DFT results

At the HSE06 hybrid DFT level, Ru₂TiW [Cmcm] shows a computed band gap of 0.00 eV.

At the r2SCAN meta-GGA level, Cs₂Se₄TaTl [I4̄2m] shows a minimum optical phonon frequency ω_min at the Γ point (imaginary modes negative) of 28.32 cm-1, an average ε∞ of 4.431, an isotropically averaged refractive index n(λ → ∞) of 2.105 and a linear birefringence (e-ray index minus o-ray index) of 0.355.

At the r2SCAN meta-GGA level, TiSiC2 [R3m] (+1% biaxial strain in the (0001) plane) shows a low-frequency dielectric constant of 18.4.

At the PET-OMAD-S (machine-learned potential) level, Mo₃Ti [Fm3̄m] shows a Voigt–Reuss–Hill shear modulus of 59.05 GPa, an isotropic Young's modulus in the Voigt–Reuss–Hill (VRH) scheme of 162.3 GPa, a C11 of 334.9 GPa, a C12 of 155.3 GPa, a C44 of 44.35 GPa and a polycrystalline Poisson's ratio ν (Hill average) of 0.374.

According to HSE06 hybrid DFT, Al₃CoNiRu [P4mm] has a DOS near EF (about ±0.2 eV) of 0.197 states/eV per atom, a Voigt–Reuss–Hill shear modulus of 126.4 GPa, an isotropic Young's modulus in the Voigt–Reuss–Hill (VRH) scheme of 311.5 GPa, a C11 of 349.5 GPa, a C12 of 117.9 GPa and a C13 of 109.4 GPa.

According to r²SCAN+SOC, BaPdSi₃ [I4mm] has a DOS near EF (about ±0.2 eV) of 0.366 states/eV per atom.

At the MACE-MPA-0 (machine-learned potential) level, Ba₃NbO₈Ta [R3m] (remark: doubtful: the cell and its end members may not have kept one structure) shows an E_mix (ref. Ba₃Nb₂O₈ and Ba₃Ta₂O₈, both R3̄m) of 1.241 meV/atom.

According to HSE06 hybrid DFT, Cd₂Zn [Fm3̄m] has a formation energy from the elements of 0.07 eV atom⁻¹.

According to DFT (PBEsol), BaHg₃La₂ [P4/mmm] has a DOS near EF (about ±0.2 eV) of 1.053 states/eV per atom, a Voigt–Reuss–Hill shear modulus of 18.02 GPa, an isotropic Young's modulus in the Voigt–Reuss–Hill (VRH) scheme of 47.69 GPa, a C11 of 58.39 GPa, a C12 of 36.75 GPa and a C13 of 37.65 GPa.

According to DFT (PBEsol), AlLuO₈Ta₂ [Cmmm] (remark: doubtful) has an electron effective mass m* of 1.16 m_e.

At the r2SCAN meta-GGA level, B₂PSb [R3m] shows a C33 of 327.5 GPa, a C44 of 104.5 GPa, a polycrystalline Poisson's ratio ν (Hill average) of 0.155, an empirically estimated Vickers hardness of 17.37 GPa, an isotropic aggregate VP of 7.596 km s⁻¹ and a S-wave velocity of the polycrystalline material of 4.856 km s⁻¹.

At the r2SCAN meta-GGA level, Sc2AlF9 [P-3m1] (-2.4% biaxial strain in the (0001) plane) shows a volume of 14.4 Å³ per atom.

At the HSE06 hybrid DFT level, AgInMgPt [F4̄3m] shows a formation energy from the elements of -0.54 eV atom⁻¹.

According to r2SCAN meta-GGA, AlGaHgS₃Se [P1] has a computed band gap of 2.01 eV.

According to PET-OMAD-S (machine-learned potential), Ba2Ga2TaNbO10 [P-1] (-1.2% biaxial strain in the (001) plane) has a strain energy per atom of 1.903 meV/atom and an average in-plane stress (σxx + σyy)/2 (tensile > 0) of -1.696 GPa.

According to HSE06 hybrid DFT, calcium metagermanate perovskite [Pnma] (+1% uniaxial strain along [001], other dimensions held) has a computed smallest valence-to-conduction band gap at the same k-point of 3.837 eV.

At the HSE06 hybrid DFT level, AuInO₂ [P6₃/mmc] shows a formation energy from the elements of -1.00 eV atom⁻¹.

According to HSE06 hybrid DFT, Ta₃Ti [C2/m] has a volume of 17.8 Å³ per atom.

According to r²SCAN+SOC, Al₃Cu₂Sc₂ZnZr [Amm2] has a volume of 16.9 Å³ per atom.

According to HSE06 hybrid DFT, MoP [P-6m2] (+1.5% biaxial strain in the (11-20) plane) has a computed band gap of 0.00 eV. In the lab, unstrained MoP (P-6m2) shows a band gap of 0 eV (a metal, no gap).

According to DFT (PBEsol), YGaN2 [P-4m2] (+1% uniaxial strain along [100]) has a volume of 14.5 Å³ per atom.

At the BEEF-vdW level, Ca₃S₄Sr [P4/mmm] (-1.5% uniaxial strain along [110]) shows a strain energy per atom of 2.082 meV/atom and a uniaxial tensile stress (negative in compression) of -1.749 GPa.

According to HSE06 hybrid DFT, Ti2RuAl [Immm] has a minimum optical phonon frequency ω_min at the Γ point (imaginary modes negative) of 191.1 cm-1.

At the DFT (PBEsol) level, ZrCoGe2 [P4/nmm] shows an electron-phonon resistivity at 300 K of 21.3 μΩ·cm.